Calculated properties

Na3Sr2Ca2In3O10 (C2/m) was studied in HSE06 hybrid DFT, where its computed smallest direct band-gap energy E<sub>g</sub>,dir equals 4.12 eV and its computed band gap including spin-orbit coupling equals 4.07 eV.
Within HSE06 hybrid DFT, ZnAg<sub>2</sub>SiO<sub>4</sub> (Pc) is found to have a computed smallest direct band-gap energy E<sub>g</sub>,dir of 2.34 eV.
Ac<sub>2</sub>Be<sub>2</sub>O<sub>5</sub> (actinium beryllium oxide) (C2/c) was studied in HSE06 hybrid DFT, where its computed smallest direct band-gap energy E<sub>g</sub>,dir equals 5.82 eV and its computed band gap including spin-orbit coupling equals 5.79 eV.
Within HSE06 hybrid DFT, Cu3TaTe4 (P-43m) is found to have a computed smallest direct band-gap energy E<sub>g</sub>,dir of 2.32 eV, a computed band gap including spin-orbit coupling of 1.74 eV, a density of 6.69 g/cm^3 and an energy relative to competing phases of -100 meV per atom.
Within HSE06 hybrid DFT, BaMgPbAs<sub>2</sub> (barium magnesium lead arsenide) (R-3m) is found to have a computed smallest direct band-gap energy E<sub>g</sub>,dir of 0.40 eV.
GdLuGaAlO6 (P-1) was studied in HSE06 hybrid DFT, where its computed smallest direct band-gap energy E<sub>g</sub>,dir equals 6.71 eV, its density equals 8.25 g/cm^3 and its energy relative to competing phases equals 42 meV per atom.
Measurements on AgAlS2 (I-42d) find a band gap of 3.19 eV (single crystal, 300 K, thermoreflectance). AgAlS2 (Pna21) was studied in HSE06 hybrid DFT, where its computed smallest direct band-gap energy E<sub>g</sub>,dir equals 3.34 eV.
CaSn<sub>2</sub>RuS<sub>6</sub>O<sub>24</sub> (R3) was studied in r²SCANh, where its computed smallest direct band-gap energy E<sub>g</sub>,dir equals 1.63 eV, its computed band gap including spin-orbit coupling equals 1.50 eV, its density equals 3.19 g/cm^3 and its energy relative to competing phases equals 23 meV per atom.
Al<sub>2</sub>GaInHg<sub>2</sub>S<sub>8</sub> (P-4) was studied in HSE06+D3, where its computed smallest direct band-gap energy E<sub>g</sub>,dir equals 3.02 eV, its computed band gap including spin-orbit coupling equals 3.00 eV, its density equals 4.77 g/cm^3 and its energy relative to competing phases equals 39 meV per atom.
Within HSE06 hybrid DFT, BaZn<sub>3</sub>S<sub>4</sub> (barium zinc sulfide) (P3<sub>1</sub>21) is found to have a computed smallest direct band-gap energy E<sub>g</sub>,dir of 3.21 eV.
K<sub>2</sub>ZnMo<sub>2</sub>O<sub>8</sub> (potassium zinc molybdenum oxide) (P-3m1) was studied in HSE06 hybrid DFT, where its computed smallest direct band-gap energy E<sub>g</sub>,dir equals 5.79 eV.
Ga<sub>2</sub>TiSe<sub>4</sub> (gallium titanium selenide) (P3m1) was studied in HSE06 hybrid DFT, where its computed smallest direct band-gap energy E<sub>g</sub>,dir equals 0.83 eV, its computed band gap including spin-orbit coupling equals 0.46 eV, its density equals 4.48 g/cm^3 and its energy relative to competing phases equals 25 meV per atom.